* Ga4AlP5, (100) film, about 9 Å thick ({310} on the underlying cubic axes), with In for the outermost Ga: PBE0@PBE calculated band gap Eg 2.58 eV
* ZrTe₂ (P-3m1): DFT-LDA heat of formation -0.95 eV atom⁻¹; vs lab value: formation enthalpy = -294.1 kJ/mol (powder, 298.15 K, fluorine combustion calorimetry)
* chalcopyrite SnZnP₂, bismuth replacing tin, 1 in 8: r2SCAN meta-GGA a-axis lattice constant 5.671 Å, unit-cell parameter c 11.37 Å, average of the 4 shortest interatomic distances from the doping site 2.686 Å, ΔV_atom/V_atom 1.295 %
* Sn₄Ni (Ccce): DFT (PBEsol) volume 22.2 Å³/atom